Simulation summary

PBE predicts that NaLiNb₂O₆ [R3, No. 146] has an average volume per atom of 12 Å³ per atom.
As measured, unstrained SiO2 (P42/mnm) has a volume of 7.77 Å³/atom (diffraction). BKS (force field) gives stishovite (silica) (uniaxial strain ε = -1% along [110]) an average volume per atom of 8 Å³ per atom.
As measured, TiSb2 (I4/mcm) has a volume of 21.42 Å³/atom (293 K, diffraction). r²SCAN gives titanium diantimonide (TiSb₂) [I4/mcm, No. 140] an average volume per atom of 22 Å³ per atom.
In experiments on BeCu (Pm-3m), the volume is 9.82 Å³/atom (diffraction). PBEsol gives BeCu [R3̄m, No. 166] an average volume per atom of 9 Å³ per atom.
PBEsol predicts that In2AlAs3 [P3m1] has an average volume per atom of 26 Å³ per atom.
Measurements on MoP (P-6m2) find a volume of 14.35 Å³/atom (diffraction). PET-OMAD-S (machine-learned potential) predicts that molybdenum phosphide (MoP) [I4₁md, No. 109] has an average volume per atom of 14 Å³ per atom.
When unstrained MgAg (Pm-3m) is measured, the volume is 18.16 Å³/atom (diffraction). PET-OMAD-S (machine-learned potential) predicts that B2 MgAg (+0.8% equibiaxial strain in (110)) has an average volume per atom of 18 Å³ per atom.
PBEsol predicts that CSi₃ [R3m, No. 160] has an average volume per atom of 14 Å³ per atom.